Simulation summary

At the GW (G0W0@LDA) level, rutile germanium oxide (#136) (ε_[110] = +1.5%, uniaxial) shows a theoretical E$_{g}$ of 3.04 eV. As measured, unstrained GeO2 (rutile, P42/mnm) has a band gap of 4.68 eV.
At the rev-vdW-DF2 level, W$_{2}$Ta (#69) shows a density of electronic states g(E) within roughly 0.2 eV on either side of the Fermi level of 0.443 states/eV per atom and a Fermi-surface average of v$_{F}$ of 7.792 10⁵ m/s.
According to DFT (PBEsol), rock-salt niobium mononitride (remark: doubtful) has an elastic modulus C$_{11}$ of 714.9 GPa. When NbN (Fm-3m) is measured, the C11 is 608 GPa (295 K, neutron scattering).
According to DFT (PBEsol), BaMg$_{2}$Bi$_{2}$ (#164) has a compression modulus of 35 GPa.
According to rev-vdW-DF2, trigonal GST-147 (ε$_{biax}$ = -2.4% in the (0001) plane) has a theoretical E$_{g}$ of 0.00 eV. Experimentally, GeSb4Te7 (amorphous) has an optical gap of 0.5 eV (film, optical transmission).
At the DFT (PBE) level, ReMoO$_{6}$ (#129) shows an E$_{form}$ of -1.80 eV per atom.
According to r2SCAN meta-GGA, RbCr$_{11}$O$_{17}$ (#160) has a highest spin magnetic moment among all atomic sites of 3.500 μ_B.
At the GFN1-xTB (tight binding) level, dititanium nitride (#164) (remark: doubtful: the cell is unstable against strain in DFT) shows an arithmetic mean of the Voigt and Reuss shear moduli of 89.61 GPa, a modulus of elasticity (Hill average) of 234.0 GPa, an elastic modulus C$_{11}$ of 308.4 GPa, an elastic modulus C$_{12}$ of 130.7 GPa, an elastic modulus C$_{13}$ of 143.9 GPa and an elastic modulus C$_{33}$ of 357.5 GPa.
At the DFT-LDA level, PbGe$_{3}$ (#160) (remark: without LO-TO splitting) shows a highest phonon wavenumber at q = 0 (without LO–TO splitting) of 260 1/cm.
At the PET-OMat-S (machine-learned potential) level, Li2CuClBr2 (P3m1) shows a mean atomic volume of 19.5 Å^3/atom.
According to DFT (PBEsol), cuprite (dicopper oxide) (ε_[110] = +4.5%, uniaxial) has a mean atomic volume of 12.8 Å^3/atom. Experimentally, unstrained Cu2O (Pn-3m) has a volume of 12.97 Å³/atom (diffraction).
At the EAM (force field) level, CuNi (#187) (at 2.5 gigapascals) shows a mean atomic volume of 11.3 Å^3/atom.
At the DFT (PBEsol) level, BaB$_{2}$ZrO$_{6}$ (#148) (ε$_{biax}$ = -1% in the (0001) plane) shows a mean atomic volume of 13.0 Å^3/atom. As measured, unstrained BaB2ZrO6 (R3c) has a volume of 13.07 Å³/atom (diffraction).
At the DFT-LDA level, Hf$_{3}$Zr$_{4}$Ge (#25) (lattice parameters set to Hf$_{3}$Zr$_{4}$Sn values) shows a density of electronic states g(E) within roughly 0.2 eV on either side of the Fermi level of 1.072 states/eV per atom.
According to DFT-LDA, In$_{2}$Ga$_{2}$AlN$_{5}$ (#160) (ε_[11$\bar{2}$0] = +3%, uniaxial) has an avg. transverse strain ε$_{T}$ of -0.689 %.
According to HSE06@PBE, cubic aluminum trifluoride (ε$_{biax}$ = +0.75% in the (111) plane) has a theoretical minimum direct band gap of 10.68 eV. In the lab, unstrained AlF3 (R-3c) shows a band gap of 11.0 eV (approximate value).
According to r2SCAN meta-GGA, GeSn$_{4}$S$_{2}$Te$_{3}$ (#107) (at 1 gigapascals) has a mean atomic volume of 28.2 Å^3/atom.
According to MACE-MPA-0 (machine-learned potential), Hf$_{4}$TiCN$_{4}$ (#160) has an arithmetic mean of the Voigt and Reuss shear moduli of 153.5 GPa, a modulus of elasticity (Hill average) of 387.3 GPa, an elastic modulus C$_{11}$ of 481.8 GPa, an elastic modulus C$_{12}$ of 173.3 GPa, an elastic modulus C$_{13}$ of 171.1 GPa and an elastic modulus C$_{33}$ of 448.8 GPa. When Hf4TiCN4 (alloy, Fm-3m) is measured, the Young's modulus is 410 GPa (sound velocity).
According to PBE+U, Tl$_{6}$MnGe$_{2}$F$_{18}$ (#164) has a mean atomic volume of 19.9 Å^3/atom.
At the RPBE level, TiNbCo$_{4}$Al$_{2}$ (#25) (uniaxial strain ∥ [001]: +2%, transverse dimensions constant) shows a theoretical E$_{g}$ of 0.00 eV.
According to DFT (PBEsol), a 2D form of gallium(II) sulfide (lattice parameters set to GaSe values) has a minimum optical phonon frequency ω$_{min}$ at the Γ point (imaginary modes negative) of 67.03 1/cm.
At the DFT (PBE) level, GeSi2O6 (C2) (-1.5% biaxial strain in the (100) plane) shows an energy difference ΔE with respect to the unstrained lattice of 1.898 meV atom⁻¹ and an average in-plane stress (tensile positive) of -1.315 GPa.
At the DFT (PBEsol) level, HfZrS4 (Pc) shows a mean atomic volume of 19.6 Å^3/atom.
According to PBE+D3(BJ), δ-HAlO$_{2}$ (#31) (at 10 gigapascals) has a theoretical minimum direct band gap of 6.371 eV.
According to SevenNet-l3i5 (machine-learned potential), CaCuOSe (#47) has an E$_{form}$ of -1.03 eV per atom.
At the MACE-MPA-0 (machine-learned potential) level, MgZn6O7 (C2/m) shows a compression modulus of 176 GPa.
At the DFT (PBE) level, 10H-zinc(II) sulfide (ε$_{biax}$ = +3% in the (10$\bar{1}$0) plane) shows a m$_{h}$* (harmonic average over directions) of 0.397 m₀, an energy difference ΔE with respect to the unstrained lattice of 13.57 meV atom⁻¹ and an average in-plane stress (tensile positive) of 3.524 GPa. When unstrained ZnS (phase not stated) is measured, the hole mass is 0.59 m_e.
According to rev-vdW-DF2, HfTiGe2 (Amm2) (+1.5% shear strain between [001] and [100]) has a density of electronic states g(E) within roughly 0.2 eV on either side of the Fermi level of 0.449 states/eV per atom, a Fermi-surface average of v$_{F}$ of 4.261 10⁵ m/s, an energy difference ΔE with respect to the unstrained lattice of 0.190 meV atom⁻¹ and a shearing stress of 0.206 GPa.
At the DFT (PBE) level, GdZn (#221) shows a mean atomic volume of 23.5 Å^3/atom. In experiments on it, the volume is 23.68 Å³/atom (diffraction).
According to DFT (PBE), Ba2CuCrF8 (Fmmm) (-1.5% biaxial strain in the (100) plane) has a unit-cell edge length a of 8.506 Å, a unit cell dimension b of 8.782 Å, a c lattice constant of 11.02 Å, a volumetric mass density of 4.375 g cm⁻³, an average distance from each atom to its closest neighbor of 2.066 Å and a shortest center-to-vertex distance in the F coordination polyhedron of 1.937 Å.
According to DFT (PBEsol), GaAlNP (#156) (ε_[11$\bar{2}$0] = -2%, uniaxial) has a mean atomic volume of 15.3 Å^3/atom.
According to DFT (PBE), Sc$_{2}$InGaO$_{6}$ (#164) has a unit-cell edge length a of 3.402 Å, a c lattice constant of 12.59 Å, a volumetric mass density of 4.873 g cm⁻³, an average distance from each atom to its closest neighbor of 2.086 Å, a shortest center-to-vertex distance in the In coordination polyhedron of 2.239 Å and a distance from indium to the furthest atom in its first coordination sphere of 2.239 Å.